First-principles data

Ba2PbTiO6 in P4mm by HSE -> calculated max. energy gap near EF 2.167 eV, calculated occupied-unoccupied gap 2.167 eV
BN in P6̄m2, no. 187, isolated sheet, 3 layers by rev-vdW-DF2 -> electron affinity 1.6 eV; vs lab value: BN (cubic, F-43m): electron affinity = -0.3 eV
Ru2PAs in Pmc21, (010) surface, 19.4 Å film by vdW-DF-cx -> density of states within about 0.2 eV of the Fermi energy 0.533 states/eV per atom
Bi₂O₂Se in I4/mmm, no. 139, neutral Bi vacancy, 25-atom cell by PBE0 (remark: doubtful: the moment doesn't fit the electron count, so bands are partly filled on this k-mesh) -> calculated max. energy gap near EF 1.555 eV, calculated occupied-unoccupied gap 0.000 eV, cell spin magnetic moment 1.499 Bohr magnetons, highest spin moment of any atom 0.219 Bohr magnetons
ordered Mg₀.₄Zn₀.₆O (100) surface in C2/m, no. 12, 13.6 Å film by MACE-MPA-0+D3(BJ) (machine-learned potential) -> surface formation energy 1.4 J m⁻²
ordered Hf₀.₅Ti₀.₅Si in P2₁/m, no. 11, As-on-Si substitution (next to 4 Hf, 2 Si and 3 Ti), 1 in 16 by GGA-PBE -> unit-cell edge length a 5.145 Å, b 3.728 Å, lattice constant c 6.748 Å, mean dopant–neighbour distance over the 9 closest atoms 2.680 Å, change in cell volume per atom 0.445 %
ordered Ge₀.₅Si₀.₅O₂ (001) surface in P2₁, no. 4, 7.1 Å film by optB88-vdW -> ionization potential 8.3 eV
Li4Mg2PbSn in R-3m, neutral Sn vacancy, 32-atom cell by GGA-PBE -> density of states within about 0.4 eV of the Fermi energy 0.259 states/eV per atom
rock-salt LaSe, neutral Se vacancy, 32-atom cell, Se-rich by PET-OMat-S (machine-learned potential) -> ΔEf 4.5 eV
SbNbS4 in P-6m2, Br substituting for S (next to 3 Sb), 1 in 16 by MACE-MPA-0 (machine-learned potential) (remark: doubtful: it includes the strain energy of another functional's geometry) -> substitutional energy -1.0 eV
SnS₂ (tin sulfide), isolated sheet by r²SCAN -> electron affinity 5.1 eV
Co-Pd compound CoPd in Pmmn, no. 59, (100) surface plane, 6.6 Å film by r²SCAN -> density of states within about 0.2 eV of the Fermi energy 0.791 states/eV per atom, spin polarisation near the Fermi level -69.14 %, highest spin moment of any atom 2.226 Bohr magnetons
NbSSe in R3m, sheet, 1 layer by PET-OMAD-S (machine-learned potential) (remark: doubtful: it includes the strain energy of another functional's geometry) -> E_form -1.0 eV per atom
BiSbSe2Te in R3m, sheet, 2 layers by r2SCAN+rVV10 -> electron effective mass m* 0.11 m₀
perovskite CaSnO₃ (001) surface, 11.2 Å film by GGA-PBE -> electron affinity 4.6 eV
W₂Mo₂SSe₇ in Pm, no. 6, As-on-Se substitution (site 5 of 7), 1 in 14 by optB88-vdW (remark: doubtful: it includes the strain energy of another functional's geometry) -> substitutional energy 1.5 eV
Sr2S3 in I41md by HSE -> calculated VBM–CBM gap 2.4 eV
Nb2Cr2CN in P4mm, (110) surface, 8.5 Å film by GGA-PBE (remark: doubtful) -> E_vac − EF 3.9 eV
ordered Sn₀.₃₇₅Si₀.₁₂₅Ge₀.₅ in P4̄3m, no. 215 by GFN1-xTB (tight binding) -> volume per atom 27 Å3/atom
KGaF₄ (potassium gallium fluoride) in I4̄m2, no. 119, Zn-on-Ga substitution, 1 in 5 by LDA -> cell spin magnetic moment 1 Bohr magnetons, highest spin moment of any atom 0.203 Bohr magnetons
PdCu₃As₂ (palladium copper arsenide) in P4̄m2, no. 115, (001) surface plane, 11.8 Å film by LDA -> average distance from each atom to its closest neighbor 2.509 Å, film thickness measured between the outermost atomic centers 9.583 Å, minimum nearest-neighbour distance 2.383 Å
brookite TiO2 in Pbca by Buckingham (force field) -> volume per atom 11 Å3/atom; vs lab value: volume = 10.72 Å³/atom (diffraction)
LuAuGe in P63mc, (11-20) surface, 4.3 Å film by LDA -> density of states within about 0.2 eV of the Fermi energy 0.442 states/eV per atom
Ir-Cu-Al compound IrCu₂Al₃ in Cmmm, no. 65, (010) surface plane, 18.8 Å film by GGA-PBEsol -> average distance from each atom to its closest neighbor 2.560 Å, film thickness measured between the outermost atomic centers 17.03 Å, minimum nearest-neighbour distance 2.540 Å
Li2TaNbO6 in C2 by SevenNet-l3i5 (machine-learned potential) -> E_form -2.6 eV per atom
NaYS2 in R-3m, (11-20) surface, 4.0 Å film by HSE06@PBE -> calculated VBM–CBM gap 4.1 eV; vs lab value: NaYS2 (R-3m): band gap = 4.01 eV (doped, band edge in photoluminescence excitation)
HfSn₃S₇Se in Pm, no. 6, In-on-Sn substitution (site 3 of 3), 1 in 6 by GGA-PBE (remark: doubtful: it includes the strain energy of another functional's geometry) -> substitutional energy 0.2 eV
ordered Na₀.₂₅Li₀.₇₅H in Pm3̄m, no. 221, neutral Na vacancy, 32-atom cell by PW91 (remark: doubtful) -> cell spin magnetic moment 0.000 Bohr magnetons, highest spin moment of any atom 0.000 Bohr magnetons
PdPtCd4Zn2 in Pmm2 by PET-OMAD-S (machine-learned potential) -> volume per atom 17 Å3/atom
TaMo₃S₆Te₂ in P6̄m2, no. 187, Bi-on-Te substitution, 1 in 6 by PBE+D3(BJ) -> density of states within about 0.4 eV of the Fermi energy 0.277 states/eV per atom
1T-HfS2 in P-3m1, sheet, 2 layers by GGA-PBE -> calculated VBM–CBM gap 1.3 eV; vs lab value: bulk HfS2 (P-3m1): band gap = 2.0 eV (indirect)
ZrTaC2 in P4/mmm by GGA-PBEsol -> density of states within about 0.4 eV of the Fermi energy 0.262 states/eV per atom